Calculated properties

With SevenNet-l3i5 (machine-learned potential), we obtain for TaVS5 (Pmm2) (at 3 GPa) (remark: doubtful) a V/N of 19.8 Å³/atom.
Calculations on Ti2TaNbN4 (R3m) (+0.8% biaxial strain in the (0001) plane) with r²SCAN yield a density of electronic states g(E) within roughly 0.2 eV on either side of the Fermi level of 0.426 states/eV per atom, an E_strain of 1.622 meV per atom and a mean in-plane normal stress in the tension-positive convention of 3.373 GPa.
With PET-OMat-S (machine-learned potential), we obtain for monoclinic Mn₂PBr (Cm) (-1% uniaxial strain along [100]) (remark: doubtful: it relaxed to a cell whose proportions differ from the given one's by over 8%) an E_strain of 0.300 meV per atom and a uniaxial stress (+ tensile, − compressive) of -0.543 GPa.
With LAK, we obtain for fcc Rh a V/N of 14.5 Å³/atom. In experiments on Rh (Fm-3m), the volume is 13.75 Å³/atom (diffraction).
With HSE06@PBE, we obtain for a nanosheet of CdI₂ (-3% biaxial strain in its plane) a theoretical lowest direct band-gap energy E_dir of 3.564 eV.
Calculations on HgCd2S3 (P63mc) (on the lattice of HgMg2S3) with GGA-PBE yield an average nearest-neighbor distance of 2.506 Å and a Cd-site bond length averaged over the 4 nearest neighbours of 2.503 Å.
Calculations on Pt2MnGa (Fm-3m) with WC yield a density of electronic states g(E) within roughly 0.2 eV on either side of the Fermi level of 0.513 states/eV per atom, an average Fermi velocity of 6.104 10⁵ m/s, a spin polarization near the Fermi level of -17.44 % and a maximum site-projected spin moment of 3.584 μB.
Calculations on orthorhombic NbSi₃C₂Ge₂ (Amm2) (at 10 GPa) with GGA-PBEsol yield a cell parameter a of 3.590 Å, a b of 5.959 Å, a length of lattice vector c of 10.88 Å, a D_calc of 4.946 g/cm³, an average nearest-neighbor distance of 1.993 Å and a shortest center-to-vertex distance in the Ge coordination polyhedron of 2.336 Å.
Calculations on tetragonal Fe₆GeSi (P4/mmm) (-1% biaxial strain in the (001) plane) with PW91 yield a net spin moment of 1.57 μB per atom.
Calculations on Sn3Ge3As8 (R3) (-1% uniaxial strain along [0001]) with GGA-PBE yield a wavenumber of the lowest-lying optical phonon at the Brillouin zone centre (negative if imaginary) of 33.47 1/cm.
With GGA-PBE, we obtain for Ga3PNSb (P3m1) (remark: without LO-TO splitting) a highest phonon wavenumber at q = 0 (without LO–TO splitting) of 534 1/cm.
Calculations on monoclinic AlGa₅P₆ (Cm) (+2.25% shear strain between [001] and [010]) with GFN1-xTB (tight binding) yield an E_strain of 1.456 meV per atom and a shear stress τ of 0.939 GPa.